Calculated properties

Compound; Symmetry; Case; Functional; Remark; Calculated band gap Eg [eV]; lab value
CsCl-type CsBr; Pm-3m; -0.8% biaxial strain in the (110) plane; GW (G0W0 from r2SCAN); -; 6.98; unstrained CsBr (Pm-3m): band gap 7.18 eV
PdPtMnTe₆; P312; -; DFT-PBEsol; -; 0.00; -
Sr3Fe2O4Br2; I4/mmm; -; HSEsol; doubtful: the run may have ended in a false, metastable or unconverged electronic or spin state; 0.00; -
CaCuSb₂; P4/nmm; -; hybrid DFT (HSE06); -; 0.00; -
MgAl₂GeO₆; R3̄; -; r2SCAN+rVV10; -; 5.50; -
MgZnSn₂O₆; R3; -; DFT (LDA); -; 1.62; -
ordered Hf₀.₅Zr₀.₅Zn₂; Immm; -; DFT-PBEsol; -; 0.00; -
Ag₂AuSn₄; C2/m; -; hybrid DFT (HSE06); -; 0.00; -
CrPSiO; Pmc21; spins up-down-up-down; hybrid DFT (HSE06); -; 0.00; -
antipolar orthorhombic zirconia; -; +4.5% shear strain between [010] and [001]; TPSSh; -; 4.78; unstrained ZrO2 (P21/c): band gap 5.5 eV
BiSbSe₄; P1̄; -; vdW-DF-C09; -; 0.61; -
InAl₅P₂As₄; Cm; -; hybrid DFT (HSE06); -; 1.95; -
Cs2AuBi; Cmcm; +1.5% biaxial strain in the (100) plane; hybrid DFT (HSE06); -; 1.20; -
La6MoO12; R-3; -; r2SCAN+D3(BJ); -; 2.77; -
NiAs-type MoN; P63/mmc; +3.6% shear strain between [11-20] and [1-100]; DFT (LDA); -; 0.00; unstrained MoN (P63mc): band gap 0 eV (a metal, no gap)
Sc₂GeO₅; C2/c; -; AM05; -; 4.32; -
Ta5VCo10; Immm; -; hybrid DFT (HSE06); -; 0.00; -
Mg₂FeH₆ (magnesium iron hydride); Fm3̄m; -; SCAN; -; 2.74; -
VCo; Pm3̄m; -1.5% uniaxial strain along [111]; DFT-PBEsol; -; 0.00; -
InGaSSe; R3m; -; HSE06+D3; -; 1.58; -
Ti4CoNiAl5; Pm; -3% biaxial strain in the (010) plane, other dimensions held; hybrid DFT (HSE06); -; 0.00; -
ordered Si₀.₅Sn₀.₅; P3m1; -2.25% biaxial strain in the (0001) plane; hybrid DFT (HSE06); -; 0.95; -
Zn2Si2P3Bi; C2; -; hybrid DFT (HSE06); -; 1.36; -
Cu₆NAsBi₂; Fm3̄m; -; DFT-PBEsol; -; 0.00; -
Ir₂Sn; Pnma; -; hybrid DFT (HSE06); -; 0.00; -
In₃BP₄; Imm2; -2.4% biaxial strain in the (001) plane; DFT (r2SCAN); -; 0.00; -
C3H2F6O4S2; P21; at 4 GPa; r2SCAN+D3(BJ); -; 5.89; -
TaTiMoPd; P4mm; +4.5% shear strain between [100] and [001]; SCAN; -; 0.00; -
Heusler NbCo₂Al; -; -; hybrid DFT (HSE06); -; 0.00; -
Ni₃Ag₂Al; C2/m; -; hybrid DFT (HSE06); -; 0.00; -
NaBiS₂ (sodium bismuth sulfide); R3m; R3m order with 40% unlike pairs; hybrid DFT (HSE06); -; 1.88; NaBiS2 (alloy, Fm-3m): band gap 1.4 eV (nanostructure, optical absorption)
CsMg₂Cd₂As₃; Pmmm; -; hybrid DFT (HSE06); -; 1.32; -